O4ScY in Cm (under 3 GPa) was studied in mBEEF, where its atomic volume equals 12 Å^3/atom.
Within DFT (LDA), antiperovskite AlCTi3 is found to have an atomic volume of 14 Å^3/atom.
Be2MgS2Se in Cc (under uniaxial strain of -2.4% in the [001] direction) was studied in DFT-PBEsol, where its strain energy equals 3.038 meV atom⁻¹ and its stress along the uniaxial loading direction (positive for tension) equals -2.288 GPa.
MgRh3V2 in P4/mmm was studied in PET-OMat-S (machine-learned potential), where its ΔHf equals -0.4 eV/atom.
BCoNY in P4/nmm was studied in vdW-DF-cx, where its D(E) averaged from about 0.2 eV below to about 0.2 eV above EF equals 0.269 states/eV per atom.
Within PET-OMat-S (machine-learned potential), Cu2Si in Immm is found to have an atomic volume of 12 Å^3/atom.
Mo4NbZr in P-3m1 was studied in DFT-HSE06, where its ΔHf equals 0.0 eV/atom.
Within HSE06+D3(BJ), AgAuCl4 (silver tetrachloroaurate) in C2/c (+2% biaxial strain in (001), no Poisson relaxation) is found to have a calculated minimum vertical band gap of 2.063 eV, a strain energy of 2.107 meV atom⁻¹ and a mean in-plane stress (negative in compression) of 0.659 GPa.
HgPb2S5Sn2 in Cm (+0.75% isotropic strain within the (010) plane) was studied in RS-DDH+SOC, where its calculated minimum vertical band gap equals 0.801 eV.
Within DFT (LDA), CuAlBr4 (copper(I) tetrabromoaluminate) in I-4 (fixed CuAlCl4 cell) (remark: without LO-TO splitting) is found to have a maximum zone-center phonon frequency (no LO-TO splitting) of 417 1/cm.
AsBi2PRb4Sr4 in I4mm was studied in optB88-vdW, where its electron effective mass m* equals 0.18 m₀.
Within DFT-PBEsol, ilmenite-type magnesium metagermanate in R-3 (-1.5% isotropic strain within the (10-10) plane) (remark: without LO-TO splitting) is found to have a maximum zone-center phonon frequency (no LO-TO splitting) of 709 1/cm. When unstrained MgGeO3 (R-3) is measured, the highest zone-centre phonon is 722 cm⁻¹ (powder, Raman and infrared spectroscopy).
Be3HgS3Se in R3m was studied in DFT-PBEsol, where its lowest ω_opt(Γ) (< 0 if imaginary) equals 35.98 1/cm.
Within DFT-HSE06, L12 Co3Ta (+0.75% isotropic strain within the (001) plane) is found to have an atomic volume of 12 Å^3/atom. As measured, unstrained Co3Ta (Pm-3m) has a volume of 12.36 Å³/atom (diffraction).
Within DFT-PBEsol, Ir2PdZn3 in Cmmm (remark: without LO-TO splitting) is found to have a maximum zone-center phonon frequency (no LO-TO splitting) of 238 1/cm.
Within PET-OMat-S (machine-learned potential), MgMo2N4Zn in P-3m1 is found to have a Voigt–Reuss–Hill shear modulus of 119.1 GPa, an isotropic Young's modulus in the Voigt–Reuss–Hill (VRH) scheme of 307.6 GPa, an elastic stiffness constant C11 of 491.8 GPa, an elastic stiffness constant C12 of 158.6 GPa, an elastic stiffness constant C13 of 87.09 GPa and an elastic stiffness constant C33 of 567.5 GPa.
Within r2SCAN+rVV10, ZrCoGe2 in P4/nmm is found to have a D(E) averaged from about 0.2 eV below to about 0.2 eV above EF of 0.442 states/eV per atom.
LiS2Y in P4/mmm was studied in DFT-PBEsol, where its ΔHf equals -1.8 eV/atom.
Within DFT-PBEsol, chalcopyrite ZnSnAs2 in I-42d (-2.4% uniaxial strain along [001], other dimensions held) is found to have a calculated energy band gap of 0.0 eV. As measured, unstrained ZnSnAs2 (I-42d) has a band gap of 0.7 eV.
AlIn4P5 in R3m was studied in PET-OMAD-S (machine-learned potential), where its Voigt–Reuss–Hill shear modulus equals 32.55 GPa, its isotropic Young's modulus in the Voigt–Reuss–Hill (VRH) scheme equals 84.32 GPa, its elastic stiffness constant C11 equals 118.2 GPa, its elastic stiffness constant C12 equals 46.38 GPa, its elastic stiffness constant C13 equals 39.93 GPa and its elastic stiffness constant C33 equals 128.4 GPa.
S2Se4Sn2W in P3m1 was studied in rVV10, where its lowest ω_opt(Γ) (< 0 if imaginary) equals 19.26 1/cm.
Au2SbTl in Pm was studied in SevenNet-0 (machine-learned potential), where its lowest ω_opt(Γ) (< 0 if imaginary) equals 27.66 1/cm.
MgSeO4 (magnesium selenate) in I-4 was studied in DFT-PBEsol, where its calculated minimum vertical band gap equals 4.194 eV.
Within r2SCAN+D3(BJ), Cd2O4Zr in Imma (fixed Mg2ZrO4 cell) (remark: without LO-TO splitting) is found to have a maximum zone-center phonon frequency (no LO-TO splitting) of 809 1/cm.
Within HISS+SOC, Sn2GeSi5 in P3m1 (+1.6% biaxial strain in the (0001) plane) (remark: doubtful) is found to have a calculated energy band gap of 0.3 eV.
Within optB88-vdW, PdGeSi in I4mm (remark: without LO-TO splitting) is found to have a maximum zone-center phonon frequency (no LO-TO splitting) of 230 1/cm.
BeMg3Te4 in Cm was studied in SCAN+rVV10, where its calculated energy band gap equals 2.7 eV.
Within DFT-PBEsol, SiO2 (silica) in Ibam is found to have a lowest ω_opt(Γ) (< 0 if imaginary) of -41.20 1/cm, a relative permittivity εr (electronic contribution, averaged over directions) of 2.423 and an orientationally averaged refractive index in the long-wavelength limit of 1.556. As measured, SiO2 (amorphous) has an electronic permittivity of 2.13 (293 K, square of refractive index). As measured, SiO2 (amorphous, fused silica glass) has a refractive index of 1.458 (at 589 nm).
Within mBEEF, P2PdPtY2 in P-6m2 is found to have a ΔHf of -1.4 eV/atom.
Within HISS, Fe8Pd in I4/mmm (remark: doubtful: the cell isn't fully relaxed) is found to have a magnetization M of 2.8 μB per atom.
Within DFT-PBEsol, BaSiF6 (barium hexafluorosilicate) in Fm-3m (+3% isotropic strain within the (001) plane) (remark: without LO-TO splitting) is found to have a maximum zone-center phonon frequency (no LO-TO splitting) of 684 1/cm.
Within revPBE0, Co4Sb4Se3Te in R3 is found to have a calculated energy band gap of 1.9 eV.